Calculated properties

formula & space group & case & theory & remark & result & observed \\
\hline
KBiO$_2$ & C2/c, no. 15 & (010) facet, top layer K, then Bi & DFT-r2SCAN & - & tensile surface stress averaged over directions 0.6 N/m & - \\
Na4MgTeO6 & C2 & Na on Mg's site, in the growth that favours it most & r2SCAN with HSE06 band edges & further charges may be stable & formation energy with Fermi level in mid gap 0.13 eV & - \\
δ′-NbN & - & (10$\bar{1}$0) facet, top layer Nb, then 2 N & DFT-r2SCAN & - & tensile surface stress averaged over directions 3.2 N/m & - \\
NdIrSi & P2$_1$3, no. 198 & (111) facet, top layer 3 Si, then Ir & DFT-r2SCAN & - & work function 4.52 eV & - \\
La$_4$N$_2$Se$_2$S & C2/m, no. 12 & (20$\bar{1}$) facet, top layer half a plane of S, then La, from the bulk band edges & DFT-r2SCAN & - & electron affinity 3.57 eV & - \\
La$_2$SiO$_5$ & C2/c, no. 15 & $\mathrm{Zr_{La}}$, site 8f at 0.15 0.12 0.83 & r2SCAN with HSE06 band edges & - & emission width at 300 K (hole capture at charge 0) 0.69 eV & - \\
ordered Hf$_{0.5}$Zr$_{0.5}$O$_2$ & Pc, no. 7 & ($\mathrm{Mg_{Hf}}$ + $\mathrm{Sc_{Hf}}$) complex, an ordered alloy & DFT-HSE06 & the host may rearrange around Mg_Hf–Sc_Hf(+1) & net spin moment (charge +1) 2 μB & - \\
sillenite Bi$_{12}$TiO$_{20}$ & - & $\mathrm{Ti_{Bi}}$ & r2SCAN with HSE06 band edges & further charges may be stable & transition level above valence band (+1/0) 2.93 eV; transition level below conduction band (+1/0) 0.60 eV & - \\
α-Al$_2$O$_3$ & R$\bar{3}$c, no. 167 & ($\mathrm{Cl_{O}}$ + $\mathrm{Zr_{Al}}$) complex & DFT-r2SCAN & Cl_O–Zr_Al(-2) has rearranged away from the named sites; the host may rearrange around Cl_O–Zr_Al(-2); the host may rearrange around Cl_O(-1) & binding energy (positive if they attract) (Cl_O(-1) + Zr_Al(-1) → Cl_O–Zr_Al(-2)) 1.43 eV & - \\
NbCoP & Pnma & (210) surface, ending in P over Nb & DFT-r2SCAN & - & outer atoms move out from slab middle (P) 0.01 Å & - \\
La$_3$SbS$_6$ & Cmc2$_1$, no. 36 & $\mathrm{S_{Sb}}$, in the growth that favours it most & r2SCAN+rVV10 with HSE06 band edges & further charges may be stable & formation energy with Fermi level in mid gap 1.51 eV & - \\
MgIr2O6 & P42/mnm & (001) surface, ending in half a plane of MgO2 over IrO2 & DFT-r2SCAN & - & tensile surface stress averaged over directions 1.5 N/m & - \\
Sr$_{0.5}$Ca$_{0.5}$Rh$_2$Ge$_2$ & I4/mmm, no. 139 & randomly substituted solid solution & DFT-r2SCAN & - & formation energy -0.85 eV/atom & - \\
CaNi$_3$ & R$\bar{3}$m, no. 166 & (01$\bar{1}$2) facet, top layer 3 Ni, then Ca & DFT-r2SCAN & - & tensile surface stress averaged over directions 1.7 N/m & - \\
LaAsS & Pnma, no. 62 & single manganese impurity atom & DFT-r2SCAN & it replaces La; with a chemical potential of -4.53 eV for the replaced atom & heat of solution from its element 0.71 eV & - \\
La2MgCu2 & P4/mbm & - & DFT-r2SCAN & - & volume 24.7 Å³/atom & volume 24.86 Å³/atom (diffraction) \\